Simulation summary

YAgW2O8 (space group P2/c) (at 300 K) was studied in r²SCAN, where its lattice thermal conductivity equals 1.1 W/(m K), its isotopically pure lattice thermal conductivity equals 1.1 W/(m K), its lattice thermal conductivity in 100 nm grains equals 1.1 W/(m K), its lattice thermal diffusivity equals 0.46 mm²/s, its isochoric heat capacity equals 2.47 MJ/(m³ K) and its heat capacity weighted anharmonic linewidth percent of frequency equals 6.5.

Sc₂TeSe₂ (space group Immm) (evaluated at temperature T = 300 K) was studied in r2SCAN+rVV10, where its lattice thermal conductivity equals 6.5 W/(m K), its isotopically pure lattice thermal conductivity equals 6.6 W/(m K), its lattice thermal conductivity in 100 nm grains equals 4.0 W/(m K), its lattice thermal diffusivity equals 4.4 mm²/s, its isochoric heat capacity equals 1.48 MJ/(m³ K) and its heat capacity weighted anharmonic linewidth percent of frequency equals 1.9.

Within r²SCAN, CdP₂ (cadmium diphosphide) (space group Pna2₁) (evaluated at temperature T = 600 K) is found to have a lattice thermal conductivity (a) of 4.0 W/(m K), a lattice thermal conductivity (b) of 3.9 W/(m K) and a lattice thermal conductivity (c) of 4.6 W/(m K).

Within r2SCAN+U, Sn₂FeMgO₆ (space group P1) (evaluated at temperature T = 300 K) is found to have a lattice thermal conductivity (a) of 9.8 W/(m K), a lattice thermal conductivity (b) of 9.6 W/(m K) and a lattice thermal conductivity (c) of 8.5 W/(m K).

Within r2SCAN+U, SnNiZnO₄ (space group Imma) (evaluated at temperature T = 600 K) is found to have a lattice thermal conductivity (a) of 9.7 W/(m K), a lattice thermal conductivity (b) of 13 W/(m K) and a lattice thermal conductivity (c) of 10 W/(m K).

Hf₂N₂S (space group P6₃/mmc) (evaluated at temperature T = 300 K) was studied in r²SCAN, where its lattice thermal conductivity equals 19 W/(m K), its isotopically pure lattice thermal conductivity equals 19 W/(m K), its lattice thermal conductivity in 100 nm grains equals 11 W/(m K), its lattice thermal diffusivity equals 8.2 mm²/s, its isochoric heat capacity equals 2.28 MJ/(m³ K) and its heat capacity weighted anharmonic linewidth percent of frequency equals 0.73.

BaCr₂P₄O₁₄ (space group P1̄) (evaluated at temperature T = 300 K) was studied in r2SCAN+U, where its lattice thermal conductivity equals 4.3 W/(m K), its isotopically pure lattice thermal conductivity equals 4.3 W/(m K), its lattice thermal conductivity in 100 nm grains equals 3.2 W/(m K), its lattice thermal diffusivity equals 2.2 mm²/s, its isochoric heat capacity equals 2.00 MJ/(m³ K) and its heat capacity weighted anharmonic linewidth percent of frequency equals 1.1.

Within r²SCAN, VCr₂S₄ (space group C2/m) (evaluated at temperature T = 600 K) is found to have a lattice thermal conductivity of 6.6 W/(m K), an isotopically pure lattice thermal conductivity of 6.6 W/(m K), a lattice thermal conductivity in 100 nm grains of 4.7 W/(m K), a lattice thermal diffusivity of 2.8 mm²/s, an isochoric heat capacity of 2.39 MJ/(m³ K) and a heat capacity weighted anharmonic linewidth percent of frequency of 1.5.

Within r²SCAN, CaSeO₃ (calcium selenite) (space group Pnma) (evaluated at temperature T = 600 K) is found to have a lattice thermal conductivity (a) of 2.4 W/(m K), a lattice thermal conductivity (b) of 2.8 W/(m K) and a lattice thermal conductivity (c) of 2.6 W/(m K).

Within r2SCAN+rVV10, Cd₂SrCs₂Te₄ (space group C2/m) (evaluated at temperature T = 300 K) is found to have a lattice thermal conductivity (a) of 0.70 W/(m K), a lattice thermal conductivity (b) of 1.2 W/(m K) and a lattice thermal conductivity (c) of 0.61 W/(m K).

IrHfBiO₆ (space group P3̄1c) (evaluated at temperature T = 600 K) was studied in r²SCAN, where its lattice thermal conductivity equals 1.3 W/(m K), its isotopically pure lattice thermal conductivity equals 1.3 W/(m K), its lattice thermal conductivity in 100 nm grains equals 1.2 W/(m K), its lattice thermal diffusivity equals 0.46 mm²/s, its isochoric heat capacity equals 2.90 MJ/(m³ K) and its heat capacity weighted anharmonic linewidth percent of frequency equals 6.6.

Within r²SCAN, Cr₅AlS₈ (space group F4̄3m) (evaluated at temperature T = 300 K) is found to have a lattice thermal conductivity of 16 W/(m K), an isotopically pure lattice thermal conductivity of 16 W/(m K), a lattice thermal conductivity in 100 nm grains of 6.7 W/(m K), a lattice thermal diffusivity of 8.1 mm²/s, an isochoric heat capacity of 2.00 MJ/(m³ K) and a heat capacity weighted anharmonic linewidth percent of frequency of 0.55.

When CaZn2P2 (P-3m1) is measured, the thermal conductivity is 3.3 W/(m K) (295 K, experimental lattice thermal conductivity). Within r²SCAN, CaZn2P2 (space group P-3m1) (at 300 K) is found to have a lattice thermal conductivity (a) of 7.1 W/(m K), a lattice thermal conductivity (b) of 7.1 W/(m K) and a lattice thermal conductivity (c) of 4.8 W/(m K).

Pt₂NiO₆ (space group P3̄1m) (evaluated at temperature T = 600 K) was studied in r2SCAN+U (remark: metallic, and in good metals electrons carry most of the heat; the lattice part leaves out scattering by electrons, so may be too high), where its lattice thermal conductivity equals 9.3 W/(m K), its isotopically pure lattice thermal conductivity equals 9.4 W/(m K), its lattice thermal conductivity in 100 nm grains equals 7.1 W/(m K), its lattice thermal diffusivity equals 2.6 mm²/s, its isochoric heat capacity equals 3.56 MJ/(m³ K) and its heat capacity weighted anharmonic linewidth percent of frequency equals 1.5.

La₄N₂S₃ (space group Pnnm) (evaluated at temperature T = 600 K) was studied in r²SCAN, where its lattice thermal conductivity (a) equals 1.1 W/(m K), its lattice thermal conductivity (b) equals 1.2 W/(m K) and its lattice thermal conductivity (c) equals 3.0 W/(m K).

PdMgLa₂O₆ (space group P2₁/c) (evaluated at temperature T = 600 K) was studied in r²SCAN, where its lattice thermal conductivity (a) equals 2.6 W/(m K), its lattice thermal conductivity (b) equals 2.2 W/(m K) and its lattice thermal conductivity (c) equals 2.6 W/(m K).